DFT results

formula & space group & system & method & remark & result & experiment \\
\hline
BaCo2Cr2O8 & R-3 & - & PBE+U & - & cell volume per atom 12.8 Å³/atom & - \\
O6Sr2TiZr & No. 99 & - & revTPSS & doubtful: it includes the strain energy of another functional's geometry & E_form -3.21 eV/atom & - \\
alpha-caesium antimony chloride & No. 150 & at 2 GPa & LAK & - & orientationally averaged effective hole mass (harmonic average) 0.952 m₀ & - \\
LiMgAlF6 & P-31c & - & PBE & - & E_form -3.42 eV/atom & - \\
AsClGa2 & No. 31 & - & PET-MAD-S 1.6 (machine-learned potential) & - & bulk modulus K 30 GPa & - \\
WSeTe & - & sheet & PET-OMat-S (machine-learned potential) & without LO-TO splitting & highest Γ-point phonon frequency 276 cm-1 & - \\
delta-AlHO2 & No. 31 & - & PBE & - & cell volume per atom 7.3 Å³/atom & volume = 7.05 Å³/atom (diffraction) \\
c-hafnium(IV) oxide & - & - & PBE & - & orientationally averaged effective hole mass (harmonic average) 0.735 m₀ & - \\
CdPbS2 & No. 166 & - & PBE & - & cell volume per atom 23.9 Å³/atom & - \\
TiNiSi2 & Pmn21 & - & PBEsol & - & E_form -0.63 eV/atom & - \\
Al4CuNi & No. 123 & on the lattice of PtCuAl4 & PBEsol & - & theoretical band gap E_g 0.00 eV & - \\
AgLiNi3O8Sb & No. 160 & - & PBE+U & - & net magnetic moment μ 0.21 μB/atom & - \\
CdO6SnZn4 & No. 146 & - & PW91 & - & electron effective mass m* 1.34 m₀ & - \\
A-type Y2O3 & P-3m1 & +2% biaxial strain in the (10-10) plane & PBEsol & - & c-axis lattice parameter 5.899 angstrom; crystal density 5.564 g cm⁻³; mean NN distance 2.241 angstrom; shortest O–X distance (X in the first shell) 2.187 angstrom; largest O–ligand distance in the first coordination shell 2.618 angstrom; out-of-plane strain ε_⊥ for the (10-10) orientation -2.205 % & unstrained Y2O3 (Ia-3): density = 5.01 g/cm³ (298 K) \\
GaO2Pb & No. 194 & - & MACE-MPA-0 (machine-learned potential) & without LO-TO splitting & highest Γ-point phonon frequency 737 cm-1 & - \\
AlN (aluminium nitride) & No. 194 & +1.5% uniaxial strain along [11-20], other dimensions held & PBEsol & doubtful & electron effective mass m* 0.43 m₀ & - \\
BaO6PbSn2 & No. 121 & +3% biaxial strain in the (001) plane & SevenNet-0 (machine-learned potential) & - & cell volume per atom 14.9 Å³/atom & - \\
MgSnN2 (magnesium tin nitride) & No. 156 & - & LDA & - & cell volume per atom 13.7 Å³/atom & - \\
O3SnZr & No. 99 & - & PBEsol & without LO-TO splitting & highest Γ-point phonon frequency 588 cm-1 & - \\
AgCuIrRu & No. 99 & - & SevenNet-l3i5 (machine-learned potential) & without LO-TO splitting & highest Γ-point phonon frequency 241 cm-1 & - \\
SnTe2 (tin ditelluride) & No. 227 & +3% biaxial strain in the (001) plane & PET-MAD-S 1.6 (machine-learned potential) & - & E_strained − E_unstrained 6.027 meV atom⁻¹; average in-plane normal stress (+ tensile, − compressive) 0.929 GPa & - \\
Cu2F9K3Ni & No. 123 & - & PBE+U & - & net magnetic moment μ 0.13 μB/atom & - \\
Ce2O8SiSn & No. 119 & +2% biaxial strain in the (110) plane, other dimensions held & PBE & - & theoretical band gap E_g 1.18 eV & - \\
GaN (gallium mononitride) & - & +1.5% biaxial strain in the (0001) plane & PET-OMat-S (machine-learned potential) & - & E_strained − E_unstrained 6.697 meV atom⁻¹; average in-plane normal stress (+ tensile, − compressive) 5.887 GPa & - \\
AlGa3N4 & No. 156 & +0.5% biaxial strain in the (10-10) plane & GW (G0W0@PBE) & - & theoretical lowest direct bandgap 3.503 eV & AlGa3N4 (alloy, P63mc): band gap = 3.95 eV (film, 106 nm, 300 K, spectroscopic ellipsometry) \\
CsSnF3 & Pm-3m & - & PBEsol & - & bulk modulus K 48 GPa & - \\
AsBrCd2 & No. 156 & - & PBEsol & without LO-TO splitting & highest Γ-point phonon frequency 210 cm-1 & - \\
CuAu-I AlAs2Ga & - & -1% biaxial strain in the (001) plane & PBE & without LO-TO splitting & highest Γ-point phonon frequency 364 cm-1 & - \\
delafossite CuInO2 & R-3m & - & r2SCAN & - & length of lattice vector a 3.307 angstrom; c-axis lattice parameter 17.32 angstrom; crystal density 6.388 g cm⁻³; mean NN distance 1.917 angstrom & a = 3.292, c = 17.388 Å (delafossite) \\
Zr4CP4 & I4/mmm & +1.5% biaxial strain in the (001) plane & PBEsol & - & E_strained − E_unstrained 5.717 meV atom⁻¹; average in-plane normal stress (+ tensile, − compressive) 2.571 GPa & - \\
BiHf2LiO6 & No. 123 & - & PBEsol & doubtful: it includes the strain energy of another functional's geometry & E_form -2.53 eV/atom & - \\
tetragonal lead(II) titanate & No. 99 & -0.8% uniaxial strain along [110] & optB88-vdW & doubtful & electron effective mass m* 0.80 m₀ & - \\